Computed values

r²SCAN run on ScAgTi2O6 (I-42m) finished: volumetric mass density = 5.288 g cm⁻³, mean distance to the closest neighbouring atom = 2.034 Å, unit-cell edge length a = 5.269 Å, c-axis length = 7.796 Å, mean Ag-site bond distance (CN = 8) = 2.595 Å
rSCAN run on zinc-blende InP (F-43m) finished: average volume per atom = 26 Å³/atom; vs lab value: volume 25.27 Å³/atom (diffraction)
GGA-PBEsol run on Ca2HfZrO6 (Fm-3m), pressurized to 3 GPa finished: average volume per atom = 13 Å³/atom
GGA-PBEsol run on GeSi6C (Cm) finished: theoretical electronic band gap = 0.0 eV
r²SCAN run on Ba2ZrPbO6 (Fm-3m) finished: formation enthalpy = -2.8 eV atom⁻¹
LDA run on AlP (P-6m2) finished: stiffness matrix element C44 = 7.01 GPa
LDA run on ordered Mg0.4Zn0.6O (Cm), +0.5% uniaxial strain parallel to [100] finished: electron effective mass = 0.25 m_0
GGA-PBEsol run on face-centered cubic Ag finished: average volume per atom = 17 Å³/atom; vs lab value: volume 16.87 Å³/atom (diffraction)
LDA run on CdSn3O4 (P4mm) finished: mh* (harmonic average over directions) = 1.014 m_0
GGA-PBEsol run on ordered Ba0.5Sr0.5O2 (I422) finished: unit-cell edge length a = 5.124 Å, c-axis length = 6.789 Å, volumetric mass density = 5.382 g cm⁻³, mean distance to the closest neighbouring atom = 1.893 Å
LDA run on ordered In0.25Ga0.75N (P63mc), under +3.38% shear between [1-100] and [0001] finished: theoretical direct gap Eg,dir = 1.118 eV; vs lab value: In0.25Ga0.75N (alloy, wurtzite, P63mc): band gap 2.71 eV (film, spectroscopic ellipsometry)
GGA-PBEsol run on Ta2W3Ge5Si5 (Cm), -1.2% uniaxial strain parallel to [010] finished: unit-cell edge length a = 8.119 Å, b lattice parameter = 4.589 Å, c-axis length = 12.27 Å, volumetric mass density = 10.90 g cm⁻³, mean distance to the closest neighbouring atom = 2.638 Å, minimum distance from Ta to its nearest neighbors = 2.645 Å
MACE-MPA-0+D3(BJ) (machine-learned potential) run on La2YLuO6 (P3m1) finished: formation enthalpy = -3.7 eV atom⁻¹
GGA-PBEsol run on Pb2Ti2P3F3 (Pmmm) finished: formation enthalpy = -1.4 eV atom⁻¹
SevenNet-0+D3(BJ) (machine-learned potential) run on Al4TeSeS2 (R3m) finished: compression modulus = 24 GPa
optB88-vdW run on SeO2 (P41212) (remark: doubtful) finished: electron effective mass = 1.40 m_0
r²SCAN run on Mo4HgPb (C2/m) (remark: doubtful: it includes the strain energy of another functional's geometry) finished: formation enthalpy = 0.5 eV atom⁻¹
rev-vdW-DF2 run on PbSi4C4Sn (P3m1), (0001) biaxial strain, ε = +1.6% finished: average volume per atom = 15 Å³/atom
GGA-PBE run on ordered Si0.5Ge0.5 (P-3m1), (11-20) in-plane biaxial strain of +2.4%, no out-of-plane cell relaxation finished: lowest zone-center optical phonon frequency (negative if imaginary) = 83.57 1/cm
r²SCAN run on Ti2W2AlC3 (P3m1), +1% uniaxial strain parallel to [0001] finished: density of states within about 0.4 eV of the Fermi energy = 0.281 states/eV per atom, energy relative to the unstrained structure = 1.139 meV/atom, uniaxial stress (tension positive) = 3.235 GPa
MACE-MPA-0 (machine-learned potential) run on GaAlB2N4 (P3m1), (0001) biaxial strain, ε = +1.5% finished: energy relative to the unstrained structure = 6.161 meV/atom, ⟨σ∥⟩ (tension positive) = 7.651 GPa
PET-MAD-S 1.6 (machine-learned potential) run on B2 BeNi, (001) biaxial strain, ε = +1.6% finished: average volume per atom = 9 Å³/atom
EAM (force field) run on TiWCo4 (F-43m) finished: lowest zone-center optical phonon frequency (negative if imaginary) = 62.13 1/cm
GGA-PBE run on Li4SbTaO6 (C2) (remark: doubtful) finished: electron effective mass = 2.36 m_0
GGA-PBE run on InAlPAs (P3m1), -0.8% biaxial strain in the (0001) plane (remark: without LO-TO splitting) finished: top zone-centre optical mode = 372 1/cm
SevenNet-l3i5 (machine-learned potential) run on CuAsO (Pnma) finished: formation enthalpy = -0.3 eV atom⁻¹
r²SCAN run on cubic SnO2 (Pa-3) (remark: doubtful: it includes the strain energy of another functional's geometry) finished: formation enthalpy = -1.8 eV atom⁻¹; vs lab value: SnO2 (P42/mnm): formation enthalpy -580.9 kJ/mol (298 K, Barin thermochemical tables)
GGA-PBEsol run on PtSe (Fm-3m) finished: density of states within about 0.2 eV of the Fermi energy = 0.505 states/eV per atom, average band velocity magnitude at EF = 10.84 10⁵ m/s, relative total energy (P42/m phase taken as zero) = 240.3 meV/atom
SCAN run on PbAl2ZrO6 (P4/mmm) finished: electron effective mass = 0.72 m_0
LDA run on RbLiPb2Cl6 (P4/mmm) finished: unit-cell edge length a = 5.486 Å, c-axis length = 11.00 Å, volumetric mass density = 3.608 g cm⁻³, mean distance to the closest neighbouring atom = 2.967 Å
GGA-PBE run on TaNiSi (F-43m) finished: average volume per atom = 15 Å³/atom
PET-OMAD-S+D3(BJ) (machine-learned potential) run on Sc3InS3Se3 (R3m) finished: lowest zone-center optical phonon frequency (negative if imaginary) = 25.66 1/cm